At the HSE06 level, orthorhombic AgS<sub>2</sub>Y [#19] shows a formation energy per atom of -1.5 eV atom⁻¹.

Measurements on Cr23C6 (Fm-3m) find a formation enthalpy of -289.9 kJ/mol (298 K, adiabatic oxygen combustion calorimetry). According to r2SCAN+rVV10, Cr23C6 [Fm-3m] has a formation energy per atom of 0.1 eV atom⁻¹.

At the r²SCAN level, tetragonal Au<sub>4</sub>Fe [#139] shows a formation energy per atom of 0.0 eV atom⁻¹.

At the N12 level, cubic CoMnRuSn [#216] (remark: doubtful: it includes the strain energy of another functional's geometry) shows a formation energy per atom of -0.2 eV atom⁻¹.

At the PET-MAD-S 1.6 (machine-learned potential) level, trigonal Ga<sub>3</sub>NPSb [#156] shows a formation energy per atom of -0.1 eV atom⁻¹.

According to GAM, rhombohedral KLaSSe [#160] (remark: doubtful: it includes the strain energy of another functional's geometry) has a formation energy per atom of -1.6 eV atom⁻¹.

At the r2SCAN+rVV10 level, monoclinic C<sub>3</sub>IrNP<sub>2</sub>Sr<sub>3</sub> [#6] shows a formation energy per atom of -0.5 eV atom⁻¹.

According to r2SCAN+rVV10, monoclinic calcium fluorotitanate (CaTiF<sub>6</sub>) [#12] has a formation energy per atom of -3.9 eV atom⁻¹.

According to PBEsol, orthorhombic Au<sub>4</sub>Si<sub>4</sub>Y<sub>3</sub> [#71] has a formation energy per atom of -0.8 eV atom⁻¹.

According to LAK, monoclinic AlS<sub>6</sub>Y<sub>4</sub> [#5] (remark: doubtful: it includes the strain energy of another functional's geometry) has a formation energy per atom of -2.0 eV atom⁻¹.

At the vdW-DF2 level, hexagonal Co<sub>2</sub>Ga<sub>4</sub>Hf<sub>3</sub> [#174] (remark: doubtful: it includes the strain energy of another functional's geometry) shows a formation energy per atom of -0.3 eV atom⁻¹.

At the PBEsol+D3(BJ) level, monoclinic Ge<sub>8</sub>Si<sub>3</sub>Sn<sub>5</sub> [#6] shows a formation energy per atom of 0.1 eV atom⁻¹.

At the SevenNet-l3i5 (machine-learned potential) level, monoclinic AcHO<sub>2</sub> [#4] (remark: doubtful) shows a formation energy per atom of -2.5 eV atom⁻¹.

At the LDA level, tetragonal Co<sub>2</sub>P<sub>2</sub>Zr [#139] (remark: doubtful: it includes the strain energy of another functional's geometry) shows a formation energy per atom of -1.1 eV atom⁻¹.

At the r²SCAN level, triclinic Cu<sub>4</sub>Ge<sub>2</sub>S<sub>2</sub>Se<sub>3</sub>Te [#1] shows a formation energy per atom of -0.3 eV atom⁻¹.

At the PET-MAD-S 1.6 (machine-learned potential) level, Ti2GaC [R3m] shows a formation energy per atom of -0.9 eV atom⁻¹.